Crystal  Space group  Case  Method  Remark  Result  measured
MgZnO2  Pmc21  (010) surface, 17.0 Å film  HSE06@PBE  -  ionization potential (IP) 7.77 eV  -
niobium diselenide (NbSe₂)  P6₃/mmc  -  PBE+D3(BJ)  -  a-axis length 3.420 Å; lattice parameter c 12.13 Å; volumetric mass density 6.778 g/cc; avg. NN distance rNN 2.590 Å; mean interlayer distance 6.067 Å  a = 3.449, c = 12.562 Å (2H), density 6480 kg/m³
In4AlGa3O12  R3  -  PBE  -  volumetric mass density 6.551 g/cc; avg. NN distance rNN 1.986 Å; a-axis length 5.291 Å; lattice parameter c 27.83 Å; average distance between Al and its 6 nearest neighbours 1.977 Å; average distance between Ga and its 6 nearest neighbours 2.048 Å  -
Al₂CuCo  Pmn2₁  -  PET-OMat-S (machine-learned potential)  -  formation energy from the elements -0.32 eV atom⁻¹  -
rock-salt ScC  Fm-3m  -  MACE-MPA-0 (machine-learned potential)  -  polycrystalline shear modulus in the Voigt-Reuss-Hill approximation 51.30 GPa; E_VRH 137.2 GPa; elastic stiffness constant C11 264.0 GPa; elastic stiffness constant C12 79.26 GPa; elastic stiffness constant C44 33.85 GPa; Poisson's ratio (Hill) 0.338  -
MnP-type iridium monosilicide  Pnma  (100) facet, 8.4 Å thick layer  PBE  -  surface energy 2.49 J/m²  -
MnP-type chromium phosphide  -  -  PBEsol  -  formation energy from the elements -0.66 eV atom⁻¹  formation enthalpy -124 kJ/mol (give or take 0.044, at 298 K, by chemical transport)
AlGaInN₃  P3m1  neutral Ga vacancy defect, (0001) biaxial strain ε = -1.5% (indexed on the ordered crystal's axes), 24 atoms per cell  PBEsol  doubtful: the moment doesn't fit the electron count, so bands are partly filled on this k-mesh  total magnetic moment per cell 2.623 μ_B; maximum site-projected spin moment 0.639 μ_B  -
BaPtP  P213  neutral Ba vacancy, 24-atom cell  r2SCAN  -  density of electronic states g(E) within roughly 0.4 eV on either side of the Fermi level 0.368 states/eV per atom  -
LiMoC2  R-3m  -  LDA  -  density of electronic states g(E) within roughly 0.2 eV on either side of the Fermi level 0.363 states/eV per atom; average Fermi velocity 4.368 10⁵ m/s  -
ordered W₀.₅Mo₀.₅S₂  C2/m  -  vdW-DF-cx  -  calculated E_gap 0.85 eV  W0.5Mo0.5S2 (alloy, P63/mmc): band gap 1.4 eV (photoluminescence at ambient conditions)
ZrSn2S4Se2  P3m1  neutral S-on-Se antisite (next to 3 Sn), 36-atom cell  r²SCAN+rVV10  -  calculated largest gap near EF 0.799 eV; calculated gap between the highest occupied and lowest unoccupied levels 0.799 eV  -
M-type yttrium tantalate  -  -  r²SCAN+D3(BJ)-ATM  -  formation energy from the elements -3.59 eV atom⁻¹  formation enthalpy -2067 kJ/mol (powder, 298 K, oxide melt solution calorimetry)
NiAl  P213  -  MACE-MPA-0 (machine-learned potential)  -  formation energy from the elements -0.63 eV atom⁻¹  NiAl (CsCl type, Pm-3m): formation enthalpy -28.3 kcal/mol (298 K)
GaNi₂CeAs  I4mm  -  PBEsol  -  elastic stiffness constant C11 197.0 GPa; elastic stiffness constant C12 83.92 GPa; elastic stiffness constant C13 105.5 GPa; elastic stiffness constant C33 180.1 GPa; elastic stiffness constant C44 -13.32 GPa  -
ordered WSe₁.₅Te₀.₅  P3m1  substitutional Sb on the Te site, substituted fraction x = 1/4  MACE-MPA-0+D3(BJ) (machine-learned potential)  -  energy of substitution 0.26 eV  -
fluorite calcium fluoride  -  neutral Ca vacancy defect, 24-atom cell, F-rich growth conditions  LDA  -  E_form 2.17 eV  -
Co₆TiSi₃Ge₃  P3m1  -  PBEsol  -  density of electronic states g(E) within roughly 0.4 eV on either side of the Fermi level 0.690 states/eV per atom; degree of spin polarisation around EF -0.69 %; maximum site-projected spin moment 0.111 μ_B; energy relative to the composition-weighted average of TiCo₆Ge₆ and TiCo₆Si₆ in their P6/mmm forms 15.23 meV/atom  -
ordered Al₁.₅Ga₀.₅O₃  R3  -  PBEsol  -  a-axis length 4.831 Å; lattice parameter c 13.12 Å  -
ordered Mg₀.₅Hg₀.₅S  R3m  substitutional As on the S site (next to 1 Hg and 3 Mg), substituted fraction x = 1/14  B3LYP  doubtful  total magnetic moment per cell 1 μ_B  -
CrB-type calcium monosilicide  -  (001) facet, 5.8 Å thick layer  PBE  -  surface energy 0.95 J/m²  -
Ru₂LaP₂  I4/mmm  (101) facet, 3.8 Å thick layer  PW91  -  electron work function 4.50 eV  -
ordered ZnS₀.₇₅Se₀.₂₅  Cm  (010) facet, 5.8 Å thick layer  PBEsol  -  electron affinity χ 3.47 eV  -
HgZn3Te3Se  Cm  -  revPBE  -  CBM effective mass 0.06 m_e  -
MoWS₃Te  Imm2  neutral S-on-Te antisite, 24-atom supercell, elemental reference states  r²SCAN+rVV10  doubtful: it includes the strain energy of another functional's geometry  E_form -1.61 eV  -
CrB-type YbSi  -  (001) facet, 11.5 Å thick layer  PBEsol  -  avg. NN distance rNN 2.706 Å; slab thickness between the outermost nuclei 10.04 Å; shortest nearest-neighbor distance 2.364 Å  -
tetragonal zircon bismuth vanadate  -  -  PBE  -  calculated largest gap near EF 2.686 eV; calculated gap between the highest occupied and lowest unoccupied levels 2.686 eV  -
ordered Cd₀.₅Zn₀.₅S  P3m1  (11-20) facet, 7.9 Å thick layer  PBEsol  -  surface energy 0.36 J/m²  -
ordered Ge₁.₅Si₁.₅N₄  Pm  substitutional Ga on the Si site (site 2 of 3), substituted fraction x = 1/6  HSE06  doubtful  total magnetic moment per cell 1 μ_B  -
TaAs  I41md  P substituting for As, 1 in 18  PBEsol  -  energy of substitution -0.77 eV  -
ZnCr2O2Se2  Cm  P substituting for Se (site 2 of 3), 1 in 8  r2SCAN  -  total magnetic moment per cell 23 μ_B; maximum site-projected spin moment 2.546 μ_B  -
Ga₃AlPAs₂Sb  Cm  -  rev-vdW-DF2  -  CBM effective mass 0.07 m_e  -